A (11-20)-oriented surface of Mg-Ag compound MgAg in R-3m (8.9-Å-thick slab) was studied in WC, where its density of states within about 0.2 eV of the Fermi energy equals 0.368 states/eV per atom.
Within PET-OMAD-S (machine-learned potential), W₂MoS₃O₆ in Cmmm is found to have a cell volume per atom of 18.2 Å³/atom.
Within GGA-PBEsol, a (0001)-oriented β-Sn₃N₄ surface (5.2-Å-thick slab) is found to have a vacuum work function of 5.74 eV.
Arsenic incorporated on the silicon sublattice (site 5 of 5) in ordered Sn₀.₀₆₂₅Ge₀.₀₆₂₅Si₀.₈₇₅ in P-42m (on 1 of 28 sublattice sites) was studied in PET-OMat-S (machine-learned potential), where its substitution energy equals 0.34 eV.
Within GGA-PBE, the (11-20) surface of Sc2InAlN4 in P3m1 (8.7 Å film) is found to have a surface energy of 1.32 J/m2.
A (11-20)-oriented surface of HfMoN₂ (hafnium molybdenum nitride) in P-6m2 (4.4-Å-thick slab) was studied in GGA-PBE, where its mean NN distance equals 2.113 Å, its slab thickness between the outermost nuclei equals 2.990 Å and its minimum nearest-neighbour distance equals 2.072 Å.
Within GGA-PBE, Pb substituting for Al in CoCuAl in F-43m (1 in 8) is found to have a lattice parameter a of 5.609 Å, an average bond length at the dopant site (4 nearest neighbors) of 2.535 Å and a volume change per atom of 3.331 %.
Within GGA-PBE, a neutral vacant nitrogen site (site 5 of 8) in SnGe₃Si₂N₈ in Pm (28-atom supercell, referenced to the pure elements) (remark: doubtful: it includes the strain energy of another functional's geometry) is found to have an E_f of 5.07 eV.
Within MACE-MPA-0 (machine-learned potential), the Co-Ag compound CoAg in P-6m2 is found to have a ΔHf of 0.45 eV per atom.
Within r²SCAN+D3(BJ), a two-dimensional crystal of Bi₂Sb₂SeTe₅ in C2/m (number of layers: 1) is found to have a mean NN distance of 3.021 Å, a distance between the outermost atomic planes of 7.494 Å, a lattice parameter a of 4.276 Å and a unit-cell parameter b of 7.410 Å.
Within GGA-PBEsol, MgCdZn₂O₄ (magnesium cadmium zinc oxide) in Cm is found to have a softest optical mode frequency at q = 0 (negative if unstable) of 64.98 cm-1.
Within r²SCAN, lead incorporated on the antimony sublattice in a sheet of ScSbSeTe₂ (on 1 of 7 sublattice sites) is found to have a lattice parameter a of 4.129 Å, a distance between the outermost atomic planes of 7.136 Å, an average bond length at the dopant site (3 nearest neighbors) of 3.019 Å and a ΔA_atom/A_atom of -0.817 %.
A two-dimensional crystal of BiSbSeTe₂ in C2/m (3-layer slab) was studied in r²SCAN+rVV10, where its computed direct band gap equals 0.438 eV.
TiSiC₂ in P3m1 was studied in PET-OMat-S (machine-learned potential), where its C44 equals 47.99 GPa, its Hill-averaged Poisson ratio equals 0.303, its aggregate compressional wave velocity VP equals 8.962 km/s, its transverse wave speed cT in a polycrystalline solid equals 4.764 km/s and its θD^el equals 694.9 K.
Within r²SCAN, Sn₃Si₂CGe₄ in Imm2 (remark: doubtful: it includes the strain energy of another functional's geometry) is found to have a ΔHf of 0.19 eV per atom.
Neutral lithium at an interstitial site in CdMg₄SeTe₄ in R-3m (simulation box of 30 atoms) was studied in r²SCAN, where its density of states within about 0.4 eV of the Fermi energy equals 0.063 states/eV per atom.
CsRbTl2BrCl5 in Imm2 was studied in PBEsol+D3(BJ) (remark: doubtful), where its harmonic mean of the directional hole effective masses equals 0.518 m_e.
TiS₂ (titanium sulfide) in P-3m1 was studied in r²SCAN+rVV10 (remark: doubtful), where its density of states within about 0.2 eV of the Fermi energy equals 0.108 states/eV per atom.
Cadmium incorporated on the palladium sublattice (next to 2 Ag, 4 Au and 6 Pd) in Pd-Au-Ag compound Pd₂AuAg in P2/m (on 1 of 16 sublattice sites) was studied in GGA-PBEsol, where its lattice parameter a equals 4.853 Å, its unit-cell parameter b equals 2.814 Å, its unit-cell parameter c equals 4.886 Å, its average bond length at the dopant site (12 nearest neighbors) equals 2.835 Å and its volume change per atom equals 0.795 %.
Within r²SCAN+rVV10, a neutral vacant nickel site (13-fold site) in PtNiSi (platinum nickel silicide) in P3m1 (simulation box of 24 atoms) is found to have a density of states within about 0.4 eV of the Fermi energy of 0.344 states/eV per atom.
Cs2LiGaH6 in P-3m1 was studied in GGA-PBE, where its ΔHf equals -0.17 eV per atom.
Ge2SnSiO8 in P1 was studied in GGA-PBEsol (remark: doubtful), where its harmonic mean of the directional hole effective masses equals 7.019 m_e.
Within r²SCAN+rVV10, Cu₂InAlO₄ (copper indium aluminum oxide) in P-3m1 (remark: doubtful: it includes the strain energy of another functional's geometry) is found to have a ΔHf of -1.73 eV per atom.
A sheet of Janus SnSSe in P3m1 (3 layers) was studied in PBE+D3(BJ), where its harmonic mean of the directional hole effective masses equals 0.420 m_e.
Within PET-OMat-S (machine-learned potential), silver incorporated on the palladium sublattice in Pt₃PdSi₂ (platinum palladium silicide) in C222 (on 1 of 4 sublattice sites) is found to have a substitution energy of 1.51 eV.
Within HSE, the (111) surface of Cu2O in Pn-3m (9.9 Å film) is found to have a CBM depth below vacuum of 3.88 eV. Experiment gives Cu2O (cuprite, Pn-3m) an electron affinity of 3.2 eV.
ordered TaAs₀.₅P₀.₅ in Imm2 was studied in GGA-PBE, where its bulk elastic modulus equals 190 GPa.
WSiC2 in P3m1 was studied in r²SCAN, where its density of states within about 0.2 eV of the Fermi energy equals 0.254 states/eV per atom and its avg. Fermi velocity vF equals 4.810 10⁵ m/s.
ordered In₀.₅Ga₀.₅N in C2/m was studied in r²SCAN+D3(BJ), where its arithmetic mean of the Voigt and Reuss shear moduli equals 111.6 GPa, its E_Hill equals 285.4 GPa, its C11 equals 377.0 GPa, its C12 equals 162.2 GPa, its C13 equals 100.8 GPa and its C33 equals 452.2 GPa.
Within GGA-PBE, a (11-20)-oriented surface of Na₂TaNbO₆ (sodium tantalum niobium oxide) in R-3 (8.3-Å-thick slab) is found to have a surface energy of 1.01 J/m2.
Y₄AsPSe₃ in P-6m2 was studied in DFT-LDA, where its ΔHf equals -1.43 eV per atom.
Cl substituting for Te in PbCdSeTe in R3m (25% Cl) was studied in DFT-LDA, where its computed HOMO-LUMO gap equals 0.000 eV.